Calculated properties

With r²SCAN, we obtain for tetragonal Al₂Hf₃Zn (P4/mmm) a mean atomic volume of 18.3 Å3/atom.
With PET-OMAD-S (machine-learned potential), we obtain for cubic Co₃PtSi₈ (Pm-3m) a transverse sound velocity vt of the polycrystalline aggregate of 3.120 km s⁻¹ and a θD from elastic constants of 439.9 K.
Calculations on trigonal La₃N₂S (P-3m1) with HSE (remark: without LO-TO splitting) yield a maximum zone-center phonon frequency (no LO-TO splitting) of 377 cm^-1.
With HSE, we obtain for zinc-blende GaN (F-43m) a computed smallest valence-to-conduction band gap at the same k-point of 3.042 eV. As measured, GaN (F-43m) has a band gap of 3.3 eV (zincblende, 0 K).
With HSE, we obtain for tetragonal AlLiO₂ (I4₁/amd) a computed smallest valence-to-conduction band gap at the same k-point of 8.361 eV.
Calculations on orthorhombic HRhS₂ (Pmn2₁) with rVV10 yield a formation energy per atom of -0.42 eV/atom.
With r²SCAN, we obtain for tetragonal GaN₄PZn₂ (I-4) ((001)-plane biaxial strain: +3%, cell clamped out of plane) (remark: without LO-TO splitting) a maximum zone-center phonon frequency (no LO-TO splitting) of 830 cm^-1.
Calculations on tetragonal LaPd₂Sr (P4/mmm) with r²SCAN+SOC yield a formation energy per atom of -0.71 eV/atom.
With GGA-PBEsol, we obtain for Y4HfZrN6 (C2/m) (-3.6% biaxial strain in the (001) plane) a mean atomic volume of 12.5 Å3/atom.
Calculations on tetragonal Ge₃RhSr (I4mm) (2.5 GPa) with r²SCAN yield a DOS within ~0.2 eV of EF of 0.332 states/eV per atom.
With GGA-PBEsol, we obtain for C54-Si₂Ti (-1.2% (001) biaxial strain) a mean atomic volume of 13.5 Å3/atom. Experimentally, unstrained Si2Ti (Fddd) has a volume of 14.14 Å³/atom (diffraction).
Calculations on Rb2Cu2HfS4 (C222) (-1.5% uniaxial strain along [001]) with LDA+U yield a mean atomic volume of 22.2 Å3/atom.